Benchmark for olivine LiFePO4

### Net moment
| source | value | notes |
|---|---|---|
| r²SCAN | 0 μB/atom | calculated |
| rSCAN | 0.571 μB/atom | calculated |
| WC | 0.571 μB/atom | calculated |
| LDA | 0.571 μB/atom | calculated |
| PBE+U | 0 μB/atom | calculated |
| HSE06 | 0 μB/atom | calculated |
| LAK | 0.571 μB/atom | calculated |
| r²SCAN+rVV10 | 0 μB/atom | calculated |
| r²SCAN+U | 0 μB/atom | calculated |
| lab | 0.6286 μB | saturation moment per atom, orthorhombic olivine, single crystal, in a saturating field, 5 K, pulsed-field magnetization |

### Néel temperature
| source | value | notes |
|---|---|---|
| r²SCAN+U | 6.9 K | calculated |
| lab | 50 K | from magnetic susceptibility and thermal expansion, on a single crystal |
| lab | 53 K | olivine |

### Bulk modulus
| source | value | notes |
|---|---|---|
| r²SCAN+U | 100 GPa | calculated |
| r²SCAN+rVV10 | 105 GPa | calculated |
| lab | 106 GPa | olivine, powder, equation of state |
| lab | 99 GPa | olivine, powder, 300 K, equation of state from X-ray diffraction |

### Formation energy
| source | value | notes |
|---|---|---|
| r²SCAN | -2.219 eV/atom | calculated |
| HSEsol | -2.32 eV/atom | calculated |
| LDA | -2.149 eV/atom | calculated |
| RPBE | -1.806 eV/atom | calculated |
| PBE0 | -2.28 eV/atom | calculated |
| vdW-DF3-opt2 | -2.065 eV/atom | calculated |
| vdW-DF2 | -2.126 eV/atom | calculated |
| PBE | -1.932 eV/atom | calculated |
| HSE06 | -2.272 eV/atom | calculated |
| rVV10 | -2.047 eV/atom | calculated |
| B3LYP | -2.327 eV/atom | calculated |
| PBEsol | -1.972 eV/atom | calculated |
| optB88-vdW | -2.115 eV/atom | calculated |
| LAK | -2.28 eV/atom | calculated |
| lab | -1616 kJ/mol, or -2.393 eV/atom | formation enthalpy, high-temperature drop calorimetry |

### Density
| source | value | notes |
|---|---|---|
| r²SCAN+rVV10 | 3.69 g/cm³ | calculated |
| PBEsol | 3.669 g/cm³ | calculated |
| r²SCAN+U | 3.6 g/cm³ | calculated |
| HSE06 | 3.6 g/cm³ | calculated |
| r²SCAN | 3.64 g/cm³ | calculated |
| lab | 3.6 g/cm³ | olivine, theoretical density |
| lab | 3.58 g/cm³ | triphylite |
| lab | 3.44 g/cm³ | - |
| lab | 3.5 g/cm³ | - |

### Curie-Weiss temperature
| source | value | notes |
|---|---|---|
| r²SCAN+U | -56 K | calculated |
| lab | -78 K | give or take 15, a mean over directions, from the magnetic susceptibility, on a single crystal |